DFT results

crystal	space group	system	observed	theory	remark	result
NbRu2Al	Fm-3m	-	-	PET-MAD-S 1.6 (machine-learned potential)	-	minimum optical phonon frequency ω_min at the Γ point (imaginary modes negative) 194.9 1/cm
Cd₂SnGeP₄	I4̄	-	-	revPBE0	-	calculated energy gap 2.08 eV
TiNiSi₄	P4/mmm	-	-	SevenNet-0 (machine-learned potential)	-	minimum optical phonon frequency ω_min at the Γ point (imaginary modes negative) 121.9 1/cm
CaLiScIn	F-43m	-	-	DFT (PBEsol)	-	density of states within about 0.2 eV of the Fermi energy 0.727 states/eV per atom; Fermi velocity averaged over the Fermi surface 3.021 10⁵ m/s; G_VRH 27.19 GPa; E_VRH 67.44 GPa; elastic tensor component C11 63.34 GPa; elastic tensor component C12 33.19 GPa
Hf₂ZrAl	P4/mmm	-	-	SCAN	-	formation energy from the elements -0.28 eV atom⁻¹
In2Te5	C2/m	+2.25% uniaxial strain along [010]	unstrained In2Te5 (C2/c): volume 35.19 Å³/atom (diffraction)	DFT-LDA	-	mean atomic volume 31.8 Å3/atom
CdAlAsTe	R3m	-	-	DFT-LDA	-	average electron effective mass 0.07 m₀
Al₅N₂SbP₂	Cm	-	-	r2SCAN meta-GGA	-	calculated energy gap 0.00 eV
Y₃In₃Bi₂O₁₄	C2	-	-	r2SCAN meta-GGA	-	maximum zone-centre phonon frequency ω_max of the modelled cell 735.2 1/cm
SrPt3Sn2	P6/mmm	-	-	DFT (PBEsol)	-	mean atomic volume 20.7 Å3/atom
InAl₃Sb₄	R3m	-	-	r2SCAN meta-GGA	without LO-TO splitting	highest phonon wavenumber at q = 0 (without LO–TO splitting) 326 1/cm
Zr₂Se	P6₃/mmc	-	-	DFT (PBEsol)	-	density of states within about 0.2 eV of the Fermi energy 0.534 states/eV per atom; ħω_p (directional average) 2.091 eV; free-carrier plasma energy in the ab plane 2.289 eV; intraband plasma frequency ωp (E ∥ c) 1.623 eV; mean ρ0 × λ over crystal directions 30.59 10⁻¹⁶ Ω m²; (ρλ)_ab 27.11 10⁻¹⁶ Ω m²
RuCoAl	Cmcm	-1.6% biaxial strain parallel to (001)	-	HSE06 hybrid DFT	-	mean atomic volume 12.9 Å3/atom
Sc₂RuIn	P4/mmm	under 1 GPa	-	DFT (PBEsol)	doubtful; without LO-TO splitting	highest phonon wavenumber at q = 0 (without LO–TO splitting) 297 1/cm
Sc₂InN₃	P3̄m1	uniaxial strain ε = +0.5% along [0001]	-	evGW0@PBEsol	-	calculated smallest direct gap 3.424 eV
Sr2CaRuSe6	I4/m	-	-	SevenNet-0 (machine-learned potential)	-	elastic tensor component C44 11.79 GPa; ν (Hill average) 0.376; longitudinal sound velocity vl (polycrystalline) 3.705 km/s; transverse elastic wave velocity in the polycrystal 1.653 km/s; elastic Debye temperature θD 186.4 K
Cu₂IrZn	P4/mmm	-	-	HSE06 hybrid DFT	without LO-TO splitting	highest phonon wavenumber at q = 0 (without LO–TO splitting) 233 1/cm
Cs2Na3LiAsP	Pm	-	-	DFT-LDA	-	minimum optical phonon frequency ω_min at the Γ point (imaginary modes negative) 39.41 1/cm
Mg₃Hf₃NiPd₅	Cmm2	-	-	optB88-vdW	-	calculated energy gap 0.00 eV
CuHfN₂	P3m1	-	-	SCAN+rVV10	-	mean atomic volume 11.5 Å3/atom
Mg3Pd6Ag2Au	C2/m	-0.8% biaxial strain in the (001) plane	-	SevenNet-l3i5 (machine-learned potential)	-	mean atomic volume 16.1 Å3/atom
Co₂VSi₂	I4/mmm	-	-	DFT-LDA	-	density of states within about 0.2 eV of the Fermi energy 0.708 states/eV per atom
RuRh₂Ag	P4/mmm	-	-	mBEEF	-	mean atomic volume 14.3 Å3/atom
chalcopyrite CuGaSe2	I-42d	+2.25% biaxial strain in the (110) plane, other dimensions held	unstrained CuGaSe2 (chalcopyrite, I-42d): band gap 1.63 eV (298 K)	HSEsol	-	calculated smallest direct gap 1.236 eV; energy difference ΔE with respect to the unstrained lattice 10.69 meV atom⁻¹; half-trace of the in-plane stress tensor (compression negative) 3.375 GPa
LaAgCdSb₂	P3m1	-	-	DD-RSH-CAM	-	calculated smallest direct gap 0.846 eV
HfZr3Pd2	P4mm	at 4 GPa	-	r2SCAN meta-GGA	-	density of states within about 0.2 eV of the Fermi energy 0.625 states/eV per atom
Ti2WAl	Fm-3m	-	-	HSE06 hybrid DFT	-	formation energy from the elements -0.27 eV atom⁻¹
PbCdSe₂	P3m1	-	-	r²SCAN+rVV10	-	unit-cell edge length a 4.152 Å; cell length c 15.03 Å; density 7.071 g cm⁻³; average nearest-neighbor distance ⟨dNN⟩ 2.750 Å
IrCu₃	Pm3̄m	-	-	DFT-LDA	doubtful	density of states within about 0.2 eV of the Fermi energy 0.696 states/eV per atom
In₄AlP₄As	Imm2	+3% biaxial strain parallel to (010)	-	HSE06 hybrid DFT	-	unit-cell edge length a 4.256 Å; lattice constant b 4.070 Å; cell length c 30.18 Å; density 4.351 g cm⁻³; average nearest-neighbor distance ⟨dNN⟩ 2.545 Å; smallest first-neighbour distance of aluminum 2.480 Å
ZrNiGe half-Heusler	-	+1.5% biaxial strain parallel to (001)	-	evGW0@r²SCAN	-	calculated smallest direct gap 1.833 eV
Zr₃Te₂	I4/mmm	-	-	optPBE-vdW	-	density of states within about 0.2 eV of the Fermi energy 0.627 states/eV per atom; G_VRH 28.90 GPa; E_VRH 70.10 GPa; elastic tensor component C11 123.7 GPa; elastic tensor component C12 64.19 GPa; elastic tensor component C13 12.90 GPa